DFT results

Q: What does DFT (LDA) give for ordered Ga$_{0.625}$Al$_{0.375}$P$_{0.25}$As$_{0.75}$ [Pm, monoclinic]?
A: The calculated widest band gap in the vicinity of the Fermi level is 0.930 eV and the calculated energy separation between the highest filled and lowest empty states is 0.930 eV.

Task: estimate the TPSSh result for CdCN$_2$ [R-3m, rhombohedral].
Answer: calculated widest band gap in the vicinity of the Fermi level 3.314 eV and calculated energy separation between the highest filled and lowest empty states 3.314 eV

Task: estimate the OFR2 result for BaNiO3 [P63mc] (remark: doubtful).
Answer: calculated widest band gap in the vicinity of the Fermi level 1.290 eV and calculated energy separation between the highest filled and lowest empty states 1.290 eV

Q: What does r²SCANh give for a neutral Se vacancy (site 2 of 5) in Pb7SSe5Te [Cm] (42-atom cell)?
A: The calculated widest band gap in the vicinity of the Fermi level is 0.987 eV and the calculated energy separation between the highest filled and lowest empty states is 0.987 eV.

Q: What does r²SCAN+D3(BJ) give for Hf substituting for Al in cubic AlN [F-43m, cubic] (Hf doping level: 3.7%)?
A: The calculated widest band gap in the vicinity of the Fermi level is 3.757 eV and the calculated energy separation between the highest filled and lowest empty states is 0.000 eV.
As measured, undoped AlN (zincblende, F-43m) has a band gap of 5.4 eV (0 K).

Q: What does mBEEF give for Br substituting for O (1-fold site) in BaTiV2O8 [P-3m1] (1 in 24)?
A: The calculated widest band gap in the vicinity of the Fermi level is 2.424 eV.

Task: estimate the DFT-HSE06 result for neutral F at an interstitial site in NbCs$_3$O$_8$ [I-42m, tetragonal] (24-atom simulation cell).
Answer: calculated widest band gap in the vicinity of the Fermi level 2.326 eV, calculated energy separation between the highest filled and lowest empty states 2.141 eV, net magnetic moment of the simulation cell (spin only) 1 μB and largest atomic spin magnetic moment 0.410 μB

Q: What does r²SCAN+rVV10 give for Zn substituting for Sc in scheelite-type VScO$_4$ (1 in every 10 substituted)?
A: The calculated widest band gap in the vicinity of the Fermi level is 2.641 eV and the calculated energy separation between the highest filled and lowest empty states is 0.000 eV.
In the lab, undoped VScO4 (I41/amd) shows an optical gap of 3.49 eV (77 K, lowest band of the luminescence excitation spectrum).

Task: estimate the DFT-HSE06 result for ordered Zr$_{0.5}$Ti$_{0.5}$GeO$_4$ [P2, monoclinic].
Answer: calculated widest band gap in the vicinity of the Fermi level 4.388 eV and calculated energy separation between the highest filled and lowest empty states 4.388 eV

Q: What does DFT-HSE06 give for a neutral missing F atom (site 5 of 6) in HgTl$_2$CaF$_6$ [P1, triclinic] (30-atom simulation cell)?
A: The calculated widest band gap in the vicinity of the Fermi level is 1.764 eV, the calculated energy separation between the highest filled and lowest empty states is 1.058 eV, the net magnetic moment of the simulation cell (spin only) is 1 μB and the largest atomic spin magnetic moment is 0.273 μB.

Task: estimate the RS-DDH result for a neutral Al antisite on the As site (site 4 of 4) in ordered Ga$_{0.25}$Al$_{0.75}$As [P3m1, trigonal] (32-atom simulation cell) (remark: doubtful).
Answer: calculated widest band gap in the vicinity of the Fermi level 0.314 eV, net magnetic moment of the simulation cell (spin only) 0.500 μB and largest atomic spin magnetic moment 0.063 μB
When undoped Ga0.25Al0.75As (alloy, F-43m) is measured, the band gap is 2.0 eV (300 K, indirect, Schottky barrier photoresponse).

Task: estimate the DD-PBE0 result for ordered CdS$_{0.25}$Se$_{0.25}$Te$_{0.5}$ [I-42m, tetragonal].
Answer: calculated widest band gap in the vicinity of the Fermi level 1.080 eV and calculated energy separation between the highest filled and lowest empty states 1.080 eV

Task: estimate the DFT-PBEsol result for WCoYNaO$_6$ [P2$_1$, monoclinic] (remark: doubtful).
Answer: calculated widest band gap in the vicinity of the Fermi level 0.734 eV

Task: estimate the HSEsol result for Sb substituting for P in K$_3$BP$_2$ [C2/c, monoclinic] (1 in every 8 substituted).
Answer: calculated widest band gap in the vicinity of the Fermi level 2.290 eV and calculated energy separation between the highest filled and lowest empty states 2.290 eV

Q: What does DD-PBE0 give for delafossite CuScO$_2$ [R-3m, rhombohedral]?
A: The calculated widest band gap in the vicinity of the Fermi level is 3.743 eV and the calculated energy separation between the highest filled and lowest empty states is 3.743 eV.
In experiments on CuScO2 (R-3m), the optical gap is 3.88 eV (3-layer polytype, powder, UV-vis absorption spectra).

Q: What does DFT-HSE06 give for Ga substituting for Al in AlCr$_2$ScS$_6$ [R3, rhombohedral] (1 in every 4 substituted)?
A: The calculated widest band gap in the vicinity of the Fermi level is 1.591 eV, the calculated energy separation between the highest filled and lowest empty states is 1.591 eV, the net magnetic moment of the simulation cell (spin only) is 24 μB and the largest atomic spin magnetic moment is 2.987 μB.

Q: What does GW (G₀W₀@HSE06) give for Cs substituting for Rb (4-fold site) in PdRb$_2$O$_2$ [Cmc2$_1$, orthorhombic] (1 in every 12 substituted)?
A: The calculated widest band gap in the vicinity of the Fermi level is 3.825 eV and the calculated energy separation between the highest filled and lowest empty states is 3.825 eV.

Q: What does DFT-HSE06 give for Lu substituting for Bi (6-fold site) in BiNbO4 [P-1] (1 in 4)?
A: The calculated widest band gap in the vicinity of the Fermi level is 3.851 eV and the calculated energy separation between the highest filled and lowest empty states is 3.851 eV.
In experiments on BiNbO4 (P-1), the optical gap is 3.36 eV (at an unstated temperature, by diffuse reflectance, on a polycrystal).

Q: What does DFT-r2SCAN give for PbHfO3 [R3m]?
A: The calculated widest band gap in the vicinity of the Fermi level is 3.536 eV and the calculated energy separation between the highest filled and lowest empty states is 3.536 eV.
Measurements on PbHfO3 (perovskite, Pbam) find a band gap of 3.4 eV (optical measurement).

Q: What does r²SCANh give for α-P$_3$N$_5$ [C2/c, monoclinic]?
A: The calculated widest band gap in the vicinity of the Fermi level is 4.932 eV and the calculated energy separation between the highest filled and lowest empty states is 4.932 eV.
Measurements on P3N5 (amorphous) find an optical gap of 5.1 eV (film, approximate value).

Q: What does DFT-HSE06 give for As substituting for P (site 1 of 2) in P2WO8 [C2/m] (12.5% As)?
A: The calculated widest band gap in the vicinity of the Fermi level is 3.635 eV and the calculated energy separation between the highest filled and lowest empty states is 3.635 eV.

Task: estimate the LDA+U result for Mg$_2$SrF$_6$ [P-31m, trigonal].
Answer: calculated widest band gap in the vicinity of the Fermi level 6.757 eV and calculated energy separation between the highest filled and lowest empty states 6.757 eV

Task: estimate the GW (G₀W₀@r²SCAN) result for ordered Cd$_{0.875}$Zn$_{0.125}$S [Imm2, orthorhombic].
Answer: calculated widest band gap in the vicinity of the Fermi level 1.122 eV and calculated energy separation between the highest filled and lowest empty states 1.122 eV

Q: What does AM05 give for Rh substituting for Zn in ZnMoO4 [P2/c] (1 in 4) (remark: doubtful: the moment doesn't fit the electron count, so bands are partly filled on this k-mesh)?
A: The calculated widest band gap in the vicinity of the Fermi level is 0.740 eV and the calculated energy separation between the highest filled and lowest empty states is 0.000 eV.
Experimentally, undoped ZnMoO4 (P2/c) has a band gap of 3.17 eV (powder, diffuse reflectance).

Q: What does rVV10 give for MoCu$_2$Te$_4$ [I-4, tetragonal]?
A: The calculated widest band gap in the vicinity of the Fermi level is 0.327 eV and the calculated energy separation between the highest filled and lowest empty states is 0.327 eV.

Task: estimate the DFT-HSE06 result for Mo substituting for Sb in Cd$_2$YSbO$_6$ [R3, rhombohedral] (1 in every 4 substituted).
Answer: calculated widest band gap in the vicinity of the Fermi level 2.139 eV, calculated energy separation between the highest filled and lowest empty states 1.347 eV, net magnetic moment of the simulation cell (spin only) 1 μB and largest atomic spin magnetic moment 0.838 μB

Q: What does HISS give for Ir substituting for Cu in 2H-YCuO2 [P63/mmc] (12.5% Ir)?
A: The calculated widest band gap in the vicinity of the Fermi level is 3.119 eV, the calculated energy separation between the highest filled and lowest empty states is 3.119 eV and the net magnetic moment of the simulation cell (spin only) is 2 μB.
As measured, undoped YCuO2 (phase not stated) has an optical gap of 3.5 eV.

Task: estimate the DFT-HSE06 result for Zn$_4$As$_2$Se [Cmcm, orthorhombic].
Answer: calculated widest band gap in the vicinity of the Fermi level 1.125 eV and calculated energy separation between the highest filled and lowest empty states 1.125 eV

Task: estimate the r²SCAN-L result for Ta substituting for vanadium (site 2 of 2) in V$_4$Ag$_2$O$_{11}$ [P-1, triclinic] (1 in every 8 substituted) (remark: doubtful: the cells may differ in a second way, such as a distortion that only some of them made, so their differences needn't come from the stated change).
Answer: calculated widest band gap in the vicinity of the Fermi level 1.419 eV and calculated energy separation between the highest filled and lowest empty states 1.419 eV
When V4Ag2O11 (C2/m) is measured, the band gap is 2.1 eV (nanostructure, UV-vis absorption).

Q: What does DFT-HSE06 give for neutral H at an interstitial site in Hg$_3$Cd$_3$Se$_2$Te$_4$ [P1, triclinic] (24-atom simulation cell)?
A: The calculated widest band gap in the vicinity of the Fermi level is 0.509 eV and the calculated energy separation between the highest filled and lowest empty states is 0.000 eV.

Q: What does AK13 give for VLuO$_4$ [C2/c, monoclinic]?
A: The calculated widest band gap in the vicinity of the Fermi level is 3.051 eV and the calculated energy separation between the highest filled and lowest empty states is 3.051 eV.
In experiments on VLuO4 (I41/amd), the band gap is 3.8 eV (single crystal).

Task: estimate the DFT-r2SCAN result for Li substituting for Zn (site 1 of 2) in Mg3CdZn2Te6 [Cm] (16.7% Li).
Answer: calculated widest band gap in the vicinity of the Fermi level 2.193 eV and calculated energy separation between the highest filled and lowest empty states 0.000 eV